At the r²SCAN level, Pb2(CO3)F2 in Pbcn shows a bandgap (r2SCAN, SOC not included) of 4.02 eV. At the r²SCAN level, YNb2O5N in P1 shows a bandgap (r2SCAN, SOC not included) of 3.03 eV. According to r²SCAN, MgTiPd2Bi2 in I-42d has a bandgap (r2SCAN, SOC not included) of 0.14 eV. According to r²SCAN, RbTlI2 in P4/mmm has a bandgap (r2SCAN, SOC not included) of 2.38 eV. At the r²SCAN level, Fr3La(AsO4)2 in P-3m1 shows a bandgap (r2SCAN, SOC not included) of 4.53 eV. At the r²SCAN level, SrB2O4 in Pbcn shows a bandgap (r2SCAN, SOC not included) of 5.64 eV. According to r²SCAN, BaO2 in Pnma has a bandgap (r2SCAN, SOC not included) of 4.02 eV. At the r²SCAN level, LaCu2AlS4 in I222 shows a bandgap (r2SCAN, SOC not included) of 0.63 eV. According to r²SCAN, RaPdCl6 in R-3m has a bandgap (r2SCAN, SOC not included) of 0.88 eV. According to r²SCAN, C4H5BrN2S in Pca2_1 has a bandgap (r2SCAN, SOC not included) of 2.35 eV. According to r²SCAN, C8H4CaO4 in P21/c has a bandgap (r2SCAN, SOC not included) of 4.23 eV. According to r²SCAN, Na2SbF5 in P2_12_12_1 has a bandgap (r2SCAN, SOC not included) of 5.40 eV. According to r²SCAN, Zn(N3)2 in C2 has a bandgap (r2SCAN, SOC not included) of 3.97 eV. At the r²SCAN level, Ge4SeS3 in P-1 shows a bandgap (r2SCAN, SOC not included) of 1.27 eV. At the r²SCAN level, BaSi(PO4)2 in R-3m shows a bandgap (r2SCAN, SOC not included) of 5.34 eV. At the r²SCAN level, FrCuO2 in Cmcm shows a bandgap (r2SCAN, SOC not included) of 1.34 eV. At the r²SCAN level, RbTl2In3Br6 in C2/m shows a bandgap (r2SCAN, SOC not included) of 2.18 eV. According to r²SCAN, KBa2P5 in Cmc2_1 has a bandgap (r2SCAN, SOC not included) of 0.72 eV. Experiment gives ScNbO4 (P2/c) an optical gap of 4.8 eV (from a fit with excitons, not a Tauc plot, at room temperature, by diffuse reflectance, on a powder). At the r²SCAN level, ScNbO4 in C2/c shows a bandgap (r2SCAN, SOC not included) of 3.80 eV. According to r²SCAN, LaMg2MnH8 in P-3m1 has a bandgap (r2SCAN, SOC not included) of 1.20 eV. At the r²SCAN level, H2SeO4 in P2_12_12_1 shows a bandgap (r2SCAN, SOC not included) of 4.36 eV. According to r²SCAN, SiSb in C2/m has a bandgap (r2SCAN, SOC not included) of 0.72 eV. At the r²SCAN level, Rb5AuO2S in P4/mmm shows a bandgap (r2SCAN, SOC not included) of 1.53 eV. Experiment gives NaTaO3 (Pnma) a band gap of 4.1 eV (orthorhombic, direct). According to r²SCAN, orthorhombic NaTaO3 in Pnma has a bandgap (r2SCAN, SOC not included) of 3.23 eV.